Calculated properties

Neutral phosphorus on the vanadium site (8-fold site) in hexagonal V5P3 (#193) (32-atom cell) was studied in PBEsol, where its density of electronic states g(E) within roughly 0.4 eV on either side of the Fermi level equals 0.855 states/eV per atom.

Co2FeAl (Fm-3m) was studied in BEEF-vdW, where its density of electronic states g(E) within roughly 0.4 eV on either side of the Fermi level equals 0.382 states/eV per atom, its spin polarization ratio near the Fermi energy equals 5.51 % and its largest atomic spin magnetic moment equals 2.741 Bohr magnetons. Experiment gives CoFe0.5Al0.5 (Pm-3m) an ordered moment of 2.68 μB (film, 10 nm, for Fe, 300 K, XMCD sum rules).

Within r²SCAN-L, HfTa3C2 (P-3m1) is found to have a density of electronic states g(E) within roughly 0.4 eV on either side of the Fermi level of 0.494 states/eV per atom.

Within r²SCAN+SOC, calcium incorporated on the palladium sublattice in cubic palladium diselenide (1 in 16) is found to have a density of electronic states g(E) within roughly 0.4 eV on either side of the Fermi level of 0.533 states/eV per atom.

Within HSE06, Cu substituting for Rh (next to 4 Rh, 8 Ti and 2 V) in Ti6VRh5 (C2/m) (1 in 15) is found to have a density of electronic states g(E) within roughly 0.4 eV on either side of the Fermi level of 0.491 states/eV per atom.

Bismuth incorporated on the selenium sublattice (site 3 of 5) in monoclinic Mo3NbS3Se5 (#8) (1 in 10) was studied in LDA, where its density of electronic states g(E) within roughly 0.4 eV on either side of the Fermi level equals 0.454 states/eV per atom.

trigonal VSiC2 (#156) was studied in LDA, where its density of electronic states g(E) within roughly 0.4 eV on either side of the Fermi level equals 0.395 states/eV per atom.

Carbon incorporated on the nitrogen sublattice (site 5 of 7) in rhombohedral Ti3Hf4N7 (#160) (4.76% C) was studied in LDA, where its density of electronic states g(E) within roughly 0.4 eV on either side of the Fermi level equals 0.344 states/eV per atom.

Within r²SCAN, tetragonal Sn2Mg2Sr (#129) is found to have a density of electronic states g(E) within roughly 0.4 eV on either side of the Fermi level of 0.210 states/eV per atom.

Hafnium incorporated on the uranium sublattice in hexagonal ReUB3 (#194) (1 in 6) was studied in r²SCAN, where its density of electronic states g(E) within roughly 0.4 eV on either side of the Fermi level equals 0.502 states/eV per atom.

Within r²SCAN-L, orthorhombic AuPtCa2 (#38) is found to have a density of electronic states g(E) within roughly 0.4 eV on either side of the Fermi level of 0.379 states/eV per atom.

Within HSE12s, Mo substituting for V in VNbCSn (P-3m1) (1 in 8) is found to have a density of electronic states g(E) within roughly 0.4 eV on either side of the Fermi level of 0.457 states/eV per atom.

Silicon incorporated on the carbon sublattice in hexagonal ordered Sc2CS0.5Se0.5 (#187) (1 in 8) was studied in r²SCAN+SOC, where its density of electronic states g(E) within roughly 0.4 eV on either side of the Fermi level equals 0.105 states/eV per atom.

Silver incorporated on the copper sublattice in cubic CuNi4La (#216) (1 in 4) was studied in r²SCAN, where its density of electronic states g(E) within roughly 0.4 eV on either side of the Fermi level equals 0.967 states/eV per atom.

tetragonal Au2Pt (#139) was studied in optB88-vdW, where its density of electronic states g(E) within roughly 0.4 eV on either side of the Fermi level equals 0.482 states/eV per atom.

Within HSE06, Au substituting for V in VCo3 (Pm-3m) (1 in 8) is found to have a density of electronic states g(E) within roughly 0.4 eV on either side of the Fermi level of 0.394 states/eV per atom.

rhombohedral VZrHf5N7 (#160) was studied in SCAN+rVV10 (remark: not the ground state; doubtful), where its density of electronic states g(E) within roughly 0.4 eV on either side of the Fermi level equals 0.395 states/eV per atom.

Within optB86b-vdW, tetragonal AlPt3Y2Si4 (#115) (remark: doubtful) is found to have a density of electronic states g(E) within roughly 0.4 eV on either side of the Fermi level of 0.276 states/eV per atom.

Neutral zirconium on the hafnium site (site 1 of 2) in monoclinic TaZrHf2S8 (#10) (24-atom cell) was studied in rVV10, where its density of electronic states g(E) within roughly 0.4 eV on either side of the Fermi level equals 0.309 states/eV per atom.

Sc4AsSeS2 (Cmmm) was studied in PBEsol, where its density of electronic states g(E) within roughly 0.4 eV on either side of the Fermi level equals 0.477 states/eV per atom and its energy of mixing ΔE_mix (reference states: Sc4AsSe3 and Sc4AsS3, both in space group Cmmm) equals 13.47 meV atom⁻¹.

Within HSE06, tin incorporated on the silicon sublattice in tetragonal Hf3Si2 (#127) (1 in 12) is found to have a density of electronic states g(E) within roughly 0.4 eV on either side of the Fermi level of 0.507 states/eV per atom.

Lead incorporated on the indium sublattice (site 3 of 7) in monoclinic In7N3P3As (#8) (1 in 14) was studied in HSE06, where its density of electronic states g(E) within roughly 0.4 eV on either side of the Fermi level equals 0.112 states/eV per atom.

Oxygen incorporated on the nitrogen sublattice (site 2 of 2) in rhombohedral Hf8CN4 (#166) (1 in 8) was studied in r²SCAN, where its density of electronic states g(E) within roughly 0.4 eV on either side of the Fermi level equals 0.430 states/eV per atom.

Within PBEsol, rhombohedral Cu6Pd (#166) is found to have a density of electronic states g(E) within roughly 0.4 eV on either side of the Fermi level of 0.305 states/eV per atom.